Simulation summary

At the PBE level, GeZr2O6 [#5] shows a mean distance from the Zr site to its 4 nearest neighbours of 1.967 Å. In experiments on unstrained SiC (alpha, wurtzite, P63mc), the electron mass is 0.6 m_e (300 K). According to r2SCAN, 14H-SiC (+1% biaxial strain in the (10-10) plane) has an electron effective mass of 0.46 m_e. Experiment gives CdTe (wurtzite, P63mc) a band gap of 1.53 eV (nanostructure, micro-photoluminescence). At the PBE0@PBE level, hexagonal CdTe (+1% biaxial strain in the (0001) plane, other dimensions held) shows a theoretical band gap of 2.15 eV. At the LDA level, Ru2Ir3Si10 [#139] (on the lattice of Ru2Co3Si10) shows a density of states within about 0.4 eV of the Fermi level of 0.376 states/eV per atom. According to PBEsol, Fe3CoNi8 [#47] (-0.75% biaxial strain in the (100) plane) has a lattice constant a of 3.502 Å, a lattice constant b of 3.486 Å, a lattice constant c of 10.32 Å, a density of 9.171 g/cm³, a mean distance to the nearest neighbour of 2.445 Å and a shortest distance from Fe to its first shell of neighbours of 2.434 Å. At the PBE level, Mg2CdZn2O5 [R3m] shows a theoretical band gap of 0.71 eV. At the PBEsol level, VZn3 [#221] (-4.5% biaxial strain in the (001) plane, other dimensions held) shows a density of states within about 0.2 eV of the Fermi level of 0.448 states/eV per atom and a mean Fermi velocity of 3.799 10⁵ m/s. According to PBE, NiAgAl2 [#160] (-3% biaxial strain in the (0001) plane) has a volume of 14.5 Å³/atom. According to LDA, MgSiO3 [C2/m] (+1.5% biaxial strain in the (100) plane) has an energy relative to the unstrained cell of 4.619 meV/atom and a mean in-plane stress, positive in tension of 5.255 GPa. At the PET-OMat-S (machine-learned potential) level, Ti8CN7 [Cmmm] (+1% biaxial strain in the (001) plane) shows a volume of 9.8 Å³/atom. At the r2SCAN level, TiWCo4 [#51] shows a theoretical band gap of 0.00 eV. According to PBE, ScIn2GaO6 [#146] has a theoretical band gap of 2.44 eV. In experiments on unstrained ScSe (NaCl type, Fm-3m), a = 5.398 Å (298 K). According to PBE, rock-salt ScSe (+0.8% uniaxial strain along [111]) has a lattice constant a of 5.484 Å, a density of 4.990 g/cm³, a mean distance to the nearest neighbour of 2.742 Å, a shortest distance from Se to its first shell of neighbours of 2.742 Å, a longest distance from Se to its first shell of neighbours of 2.742 Å and a mean transverse strain of -0.296 %. At the r2SCAN level, CsCl-type LiPd (remark: without LO-TO splitting) shows a highest zone-center phonon of 384 cm-1. At the PBEsol level, SnHgSTe [#25] (on the lattice of PbHgSTe) shows a density of states within about 0.2 eV of the Fermi level of 0.161 states/eV per atom and a mean Fermi velocity of 5.239 10⁵ m/s. According to PBE0@PBE, ordered Sn0.25Ge0.75O2 [#5] (on the lattice of SnSi3O8) has a theoretical smallest direct gap of 5.353 eV. At the PBE level, ScGa2Al3N6 [#8] shows an electron effective mass of 0.26 m_e. At the PBEsol level, PdMn [#164] (remark: doubtful) shows a density of 10.74 g/cm³, a mean distance to the nearest neighbour of 2.458 Å, a lattice constant a of 2.628 Å, a lattice constant c of 8.349 Å and a mean distance from the Mn site to its 12 nearest neighbours of 2.543 Å. At the r2SCAN level, La4Al3FeO12 [#229] (+1.2% biaxial strain in the (001) plane) shows a magnetic moment of 0.25 μB/atom. As measured, unstrained Se (hexagonal, P3121) has a band gap of 1.74 eV (300 K, direct). According to HSE06@PBE, Se [P3121] (-0.8% biaxial strain in the (0001) plane) has a theoretical band gap of 0.93 eV. According to PET-OMat-S (machine-learned potential), RuTl3 [P42/mnm] (remark: without LO-TO splitting) has a highest zone-center phonon of 193 cm-1. At the PET-OMat-S (machine-learned potential) level, TiTaMo4 [#38] shows a bulk modulus of 212 GPa. At the PBE level, Fe5Co [P-3m1] shows a density of 8.540 g/cm³, a mean distance to the nearest neighbour of 2.466 Å, a lattice constant a of 2.487 Å, a lattice constant c of 12.27 Å and a mean distance from the Co site to its 12 nearest neighbours of 2.495 Å. At the SCAN level, Pb4Nb2O9 [#164] (remark: doubtful: the result may have an error that comes from the set-up or the analysis) shows an electron effective mass of 0.52 m_e. At the WC level, CsRbGeBr3I3 [C2] shows a theoretical band gap of 0.00 eV. At the vdW-DF level, an isolated sheet of NbWSe4 (+0.5% biaxial strain in its plane) shows a work function of 5.50 eV. At the PBE level, IrCu2 [#164] (-3% biaxial strain in the (0001) plane) shows a volume of 12.6 Å³/atom. According to PBE, ZrCoSb [#216] (on the lattice of ZrCoBi) has an electron effective mass of 1.82 m_e. At the LDA level, Ru2Co3Si10 [#139] shows a theoretical band gap of 0.00 eV. Experimentally, unstrained BaTiO3 (Pm-3m) has a volume of 12.87 Å³/atom (diffraction). According to PET-MAD-S 1.6 (machine-learned potential), cubic BaTiO3 [Pm-3m] (-0.75% biaxial strain in the (001) plane) has a volume of 12.6 Å³/atom. At the PBE level, Ru2RhPt [P3m1] (-3.6% uniaxial strain along [1-100]) (remark: doubtful: the k-mesh, or the interpolation on it, may be too coarse) shows a density of states within about 0.2 eV of the Fermi level of 1.192 states/eV per atom. According to PBE, BaSrRu2O6 [#38] (+0.75% biaxial strain in the (100) plane) has a lattice constant a of 7.508 Å, a lattice constant b of 3.306 Å, a lattice constant c of 10.58 Å, a density of 6.613 g/cm³, a mean distance to the nearest neighbour of 2.136 Å and a shortest distance from O to its first shell of neighbours of 1.948 Å.